First-principles data

TlMn₇O₁₂ (Im3̄) by PBE+U => volume 10.8 Å³ per atom
spinel LiTi₂O₄, -1.5% biaxial strain in the (001) plane by GGA-PBEsol => volume 10.3 Å³ per atom; vs experiment: unstrained LiTi2O4 (Fd-3m): volume 10.55 Å³/atom (diffraction)
Fe₃Co₂Ni (Cmmm), +3% uniaxial strain along [100] by GGA-PBEsol => volume 11.0 Å³ per atom
α2-Ti₃Al by r²SCAN => volume 16.6 Å³ per atom; vs experiment: volume 16.72 Å³/atom (300 K, diffraction)
TaNb₆C₇ (R3̄m), +2% uniaxial strain along [11-20] by PET-MAD-S 1.6 (machine-learned potential) => volume 11.4 Å³ per atom
palmierite-type Ba3Nb2O8 (R-3m) by r²SCAN => volume 17.4 Å³ per atom; vs experiment: volume 17.29 Å³/atom (diffraction)
LaTaO4 (P-4m2) by GGA-PBEsol => volume 12.3 Å³ per atom; vs experiment: LaTaO4 (Cmc21): volume 13.72 Å³/atom (diffraction)
Ba₂OTe (R3̄m), +0.75% biaxial strain in the (11-20) plane by SevenNet-0 (machine-learned potential) => volume 31.6 Å³ per atom; vs experiment: unstrained Ba2OTe (P4/nmm): volume 31.49 Å³/atom (200 K, diffraction)
PbGe₂ (P6̄m2) by GGA-PBE => volume 29.8 Å³ per atom
rhombohedral NaNbO₃ (R3c) by GGA-PBEsol => volume 11.9 Å³ per atom; vs experiment: volume 11.93 Å³/atom (84 K, diffraction)
Ge₇C (P3m1) by GGA-PBEsol => volume 20.0 Å³ per atom
Ta₃NbS₁₀ (P4mm), at 4 GPa by GGA-PBE => volume 31.7 Å³ per atom
Mo₃W₅N₈ (P3̄m1) by GGA-PBE (remark: doubtful: the cells may differ in a second way, such as a distortion that only some of them made, so their differences needn't come from the stated change) => volume 10.2 Å³ per atom
NiCu₂O₄ (I4₁/a) by PET-OMAD-S (machine-learned potential) => volume 9.5 Å³ per atom
K2PbSnIBr5 (Pmmm) by GGA-PBEsol => volume 40.3 Å³ per atom
anatase-type ZrO2 (I41/amd) by SevenNet-0+D3(BJ) (machine-learned potential) => volume 14.7 Å³ per atom; vs experiment: ZrO2 (P21/c): volume 11.72 Å³/atom (diffraction)
TiCo₂Be (Fm3̄m) by PET-OMat-S (machine-learned potential) => volume 10.9 Å³ per atom
Ba₂PbSnO₆ (Fm3̄m) by DFT-LDA => volume 14.4 Å³ per atom
BaMn3Ni4O12 (Im-3) by PBE+U => volume 10.5 Å³ per atom
Fe₆HgSi₄ (R3̄m) by GGA-PBE => volume 12.6 Å³ per atom
3C-SiC (F-43m) by Tersoff (force field) => volume 9.8 Å³ per atom; vs experiment: volume 10.35 Å³/atom (diffraction)
SnZnO₂ (R3̄m), at 12 GPa by DFT-LDA => volume 11.4 Å³ per atom
Co₂₀Zn₃C₆ (Fm3̄m) by GGA-PBE => volume 9.6 Å³ per atom
Hf₂ZrS₆ (P3̄m1) by SevenNet-0+D3(BJ) (machine-learned potential) => volume 21.6 Å³ per atom
K₂SrH₂Br₂ (P4/mmm) by PET-OMat-S+D3(BJ) (machine-learned potential) => volume 31.2 Å³ per atom
PbSn4Te5 (I4/mmm), +2% uniaxial strain along [100] by GGA-PBE => volume 34.3 Å³ per atom
Al2PAs (P3m1), +2.4% biaxial strain in the (0001) plane by PBEsol+D3(BJ) => volume 21.8 Å³ per atom
Na₂La₂Si₃O₁₀ (I4/mmm) by r²SCAN => volume 10.7 Å³ per atom
rock-salt LaAs (Fm3̄m), +1% uniaxial strain along [110] by MACE-MPA-0 (machine-learned potential) => volume 30.0 Å³ per atom; vs experiment: unstrained LaAs (Fm-3m): volume 29.09 Å³/atom (diffraction)
Nb₂CAs MAX phase by AM05 => volume 14.1 Å³ per atom
Sr₂CdFeO₄ (I4/mmm), -2.4% biaxial strain in the (100) plane by GGA-PBEsol => volume 13.6 Å³ per atom
Hg₃Se₂Te (P3m1) by Stillinger-Weber (force field) => volume 29.9 Å³ per atom